Rh2O3(II)-type gallium oxide; r2SCAN; mean clamped-ion dielectric constant 4.203; zero-frequency electronic refractive index (directional average) 2.050 [expt.: Ga2O3 (β, C2/m): electronic permittivity 3.6, refractive index 1.95 (at 800 nm, approximate, anisotropy very small)]
cadmium germanium phosphide chalcopyrite, -2% equibiaxial strain in (110); PBEsol; E_strain 7.888 meV per atom; average in-plane normal stress (+ tensile, − compressive) -2.881 GPa
MgY2GeO6 (space group R-3); HSE06; calculated density 5.631 g/cm^3; mean distance to the closest neighbouring atom 1.966 Å; a 5.418 Å; lattice constant c 12.90 Å; Y-site bond length averaged over the 3 nearest neighbours 2.218 Å
Ga2TeSe (space group P-6m2), -2.4% uniaxial strain along [11-20]; r²SCAN+D3(BJ) (remark: without LO-TO splitting); highest optical phonon frequency at Γ 302 cm-1
ecandrewsite (zinc metatitanate); HSE06; enthalpy of formation -2.54 eV/atom [expt.: formation enthalpy -309.1 kcal/mol, or -2.681 eV/atom (298 K)]
monoclinic La₃H₂FCl₆ (space group Cm, monoclinic); HSE06+D3(BJ); enthalpy of formation -2.49 eV/atom
cubic strontium yttrium gold oxide (Sr₂YAuO₆) (space group Fm3̄m, cubic); PBEsol; Voigt–Reuss–Hill shear modulus 62.08 GPa; polycrystalline Young's modulus (Hill) 163.1 GPa; C11 321.6 GPa; C12 58.03 GPa; C44 35.49 GPa
hexagonal cesium magnesium bromide (space group P6₃/mmc, hexagonal); HSE06; computed direct gap Eg,dir 5.254 eV
orthorhombic Al₂Sn₂Se₃S (space group Fmm2, orthorhombic); PBEsol; electronic DOS in a window of about ±0.4 eV centered on the Fermi energy 0.271 states/eV per atom
tetragonal intermetallic HfZrMoPt (space group P4mm, tetragonal); PBEsol; electronic DOS in a window of about ±0.2 eV centered on the Fermi energy 0.675 states/eV per atom; average Fermi velocity 3.822 10⁵ m/s; Voigt–Reuss–Hill shear modulus 64.40 GPa; polycrystalline Young's modulus (Hill) 172.9 GPa; C11 279.7 GPa; C12 150.2 GPa
monoclinic intermetallic Au₃CuAg₂ (space group C2/m, monoclinic), uniaxially strained by +3% along [010], zero transverse strain; PET-MAD-S 1.6 (machine-learned potential); lowest zone-center optical phonon frequency (negative if imaginary) 55.53 cm-1
rhombohedral Cd₂Zn₃Se₂Te₃ (space group R3m, rhombohedral); PBEsol+U; mean atomic volume 27.8 Å^3/atom
cubic cesium silver rhodium chloride (Cs₂AgRhCl₆) (space group Fm3̄m, cubic); r2SCAN; mean atomic volume 26.4 Å^3/atom
monoclinic bismuth indium sulfide (BiInS₃) (space group P2₁/m, monoclinic); mTASK; computed bandgap 2.18 eV [expt.: BiInS3 (Pnma): band gap 1.3 eV (film, 500 nm, optical absorption)]
hexagonal intermetallic Ni₂Ir (space group P6̄m2, hexagonal); PBEsol+DMFT; computed bandgap 0.00 eV
trigonal Ta₂Sn₂S₇Se (space group P3m1, trigonal); r²SCAN+D3(BJ); enthalpy of formation -0.85 eV/atom
rhombohedral lithium gold hydride (LiAuH₂) (space group R3̄m, rhombohedral), under uniaxial strain of -2% in the [112̄0] direction; HSE06; computed bandgap 0.75 eV
rhombohedral intermetallic Zr₂MnZn₃ (space group R3̄m, rhombohedral); PBEsol; enthalpy of formation -0.25 eV/atom
Ba3SrPb2S8 (space group C2); MS0; mean atomic volume 30.7 Å^3/atom
monoclinic cesium rubidium gold iodide (Cs₅RbAu₄I₂) (space group C2/m, monoclinic); MACE-MPA-0 (machine-learned potential); speed of sound (shear waves, polycrystal) 0.984 km/s; Debye temperature ΘD from the average sound velocity 87.63 K
Hf2ZrAg (space group P4/mmm); r2SCAN; mean atomic volume 21.1 Å^3/atom
rhombohedral palladium silver oxide (PdAgO₂) (space group R3̄m, rhombohedral); PBEsol; enthalpy of formation -0.29 eV/atom
orthorhombic intermetallic Fe₉Zn₂Cd (space group Cmmm, orthorhombic); HSE06 (remark: doubtful: it includes the strain energy of another functional's geometry); enthalpy of formation 0.33 eV/atom
Ir5Co (space group P4/mmm); PBEsol; net magnetic moment μ 0.00 μB per atom
cubic intermetallic W₃Cr (space group Fm3̄m, cubic); r2SCAN; a 6.196 Å; calculated density 16.85 g/cm^3; mean distance to the closest neighbouring atom 2.683 Å
orthorhombic titanium nitride (Ti₄N₃) (space group Cmmm, orthorhombic), under uniaxial strain of -2.25% in the [010] direction; MACE-MPA-0 (machine-learned potential); E_strain 5.352 meV per atom; stress along the uniaxial loading direction (positive for tension) -7.090 GPa
trigonal InGaNAs (space group P3m1, trigonal); PBEsol (remark: without LO-TO splitting); highest optical phonon frequency at Γ 609 cm-1
SiGeO4 (space group P21212); PBEsol; mean atomic volume 8.4 Å^3/atom
BaCdSn2Te4 (space group P2/m); r2SCAN; Cd-site bond length averaged over the 6 nearest neighbours 3.196 Å
trigonal Zr₃S₂Se₃Te (space group P3m1, trigonal); r²SCAN+rVV10; electronic DOS in a window of about ±0.2 eV centered on the Fermi energy 0.180 states/eV per atom; Voigt–Reuss–Hill shear modulus 22.11 GPa; polycrystalline Young's modulus (Hill) 54.13 GPa; C11 108.4 GPa; C12 21.82 GPa; C13 9.86 GPa
orthorhombic Ba₄SeTe₃ (space group Pmmm, orthorhombic); HSE06; computed bandgap 2.36 eV
orthorhombic intermetallic Hf₂ZrAl₃ (space group Cmmm, orthorhombic); PBEsol; mean atomic volume 18.4 Å^3/atom